DFT results

- NaCa2IO6 (space group P21/c): r²SCAN volume 12.7 Å³/atom
- RbSbBrF3 (space group P-1): r²SCAN volume 22.5 Å³/atom; vs expt.: volume = 22.29 Å³/atom (diffraction)
- 2H-NbS2 (space group P63/mmc): r2SCAN+rVV10 volume 19.6 Å³/atom
- Sc3As2Se (space group Immm): r²SCAN volume 20.5 Å³/atom
- Zr4CO (space group Pnc2): r²SCAN volume 16.4 Å³/atom
- Cr2AgS4 (space group Fd-3m): r²SCAN volume 18.6 Å³/atom
- double perovskite Sr2AlTaO6 (space group Fm-3m): r²SCAN volume 11.8 Å³/atom
- Mg2Mo3O8 (space group P63mc): r2SCAN+U volume 11.4 Å³/atom; vs expt.: volume = 10.93 Å³/atom (293 K, diffraction)
- CoSmC2 (space group Cc): r²SCAN volume 12.5 Å³/atom
- Ti8Se3 (space group C2/m): r²SCAN volume 16.6 Å³/atom; vs expt.: volume = 16.65 Å³/atom (diffraction)
- Rb2AgBr3 (space group Pnma): r2SCAN+rVV10 volume 33.8 Å³/atom
- alpha-Hf2O9P2 (space group C2/m): r²SCAN volume 13.1 Å³/atom
- Cr2VSe4 (space group C2/m): r²SCAN volume 19.6 Å³/atom
- BaP8 (space group P-1): r²SCAN volume 22.5 Å³/atom
- TaNaCl6 (space group P2_1/c): r2SCAN+rVV10 volume 25.2 Å³/atom; vs expt.: volume = 26.33 Å³/atom (diffraction)
- U2BiN2 (space group I4/mmm): r²SCAN volume 19.5 Å³/atom; vs expt.: volume = 19.37 Å³/atom (diffraction)
- CuFeO5P (space group Pnma): r2SCAN+U volume 10.8 Å³/atom; vs expt.: volume = 10.77 Å³/atom (diffraction)
- α-AlCaBaF7: r²SCAN volume 13.5 Å³/atom; vs expt.: volume = 13.59 Å³/atom (293 K, diffraction)
- GaCl2 (space group Pnna): r2SCAN+rVV10 volume 26.3 Å³/atom; vs expt.: volume = 27.92 Å³/atom (diffraction)
- monoclinic FeAsO4: r2SCAN+U volume 12.5 Å³/atom; vs expt.: volume = 12.36 Å³/atom (diffraction)
- La5V2O12 (space group C2): r2SCAN+U volume 15.1 Å³/atom
- Ta2Y3N6 (space group I4/mmm): r²SCAN volume 13.7 Å³/atom
- Chevrel phase Mo6CeS8: r²SCAN volume 18.6 Å³/atom
- Sn2S3O12 (space group R-3): r2SCAN+rVV10 volume 13.4 Å³/atom
- Mg7Ba6H26 (space group Immm): r²SCAN volume 13.1 Å³/atom
- V2InYO8 (space group I-4m2): r²SCAN volume 12.8 Å³/atom
- ThSbTe (space group P4/nmm): r2SCAN+rVV10 volume 29.8 Å³/atom
- LiCl·H2O (space group Cmcm): r²SCAN volume 11.1 Å³/atom; vs expt.: volume = 11.10 Å³/atom (diffraction)
- ThOTe (space group P4/nmm): r2SCAN+rVV10 volume 21.7 Å³/atom; vs expt.: volume = 21.47 Å³/atom (diffraction)
- Zn2GeS4 (space group I-42m): r²SCAN volume 21.2 Å³/atom
- SrMn2P4O14 (space group P-1): r2SCAN+U volume 12.3 Å³/atom
- wurtzite-stannite ZnAg2GeS4: r²SCAN volume 21.5 Å³/atom